First-principles data

- Hf3Nb5C7N (Amm2): r2SCAN meta-GGA average distance between C and its 6 nearest neighbours 2.259 Å
- SnGeTe2 (Cm): DFT (PBE) mean atomic volume 30.6 Å³/atom
- GeSb2Te4 (R3m): HSE06@PBE theoretical widest gap in the density of states around EF 0.406 eV, theoretical E_LUMO − E_HOMO 0.406 eV
- GaAlO3 (Cm), neutral vacant Ga site (6-fold site), 30-atom simulation cell, with respect to the elemental phases: WC (remark: doubtful: it includes the strain energy of another functional's geometry) formation enthalpy 9.56 eV
- CsNiCl3-type CsCdBr3(10-10) surface, 6.6 Å slab: r2SCAN meta-GGA theoretical direct gap Eg,dir 3.894 eV [expt.: bulk CsCdBr3 (P63/mmc): optical gap = 4.1 eV (experimental value quoted from earlier work)]
- Zn2PBr (R3m): PET-OMAD-S+D3(BJ) (machine-learned potential) mean atomic volume 22.0 Å³/atom
- GaAl2PAs2(11-20) surface (P3m1), 7.9 Å slab: HSE06@PBE electron affinity (EA) 3.97 eV
- C54 TiSi2: PET-OMat-S (machine-learned potential) mean atomic volume 14.1 Å³/atom [expt.: volume = 14.14 Å³/atom (diffraction)]
- NaAg2CuI4 (P-42m): PET-MAD-S 1.6 (machine-learned potential) ΔHf -0.65 eV/atom
- K2Ba3Sr3 (R3m): DFT (PBE) density of electronic states g(E) within roughly 0.4 eV on either side of the Fermi level 1.443 states/eV per atom
- 2H-MoTe2: DFT-LDA theoretical direct gap Eg,dir 0.985 eV [expt.: smallest direct gap = 1.06 eV (roughly, as the A exciton's energy, at an unstated temperature, by spectroscopic ellipsometry, on exfoliated multilayer flakes)]
- AgSe(110) surface (F-43m), 10.3 Å slab: DFT (PBE) E_vac − EF 5.76 eV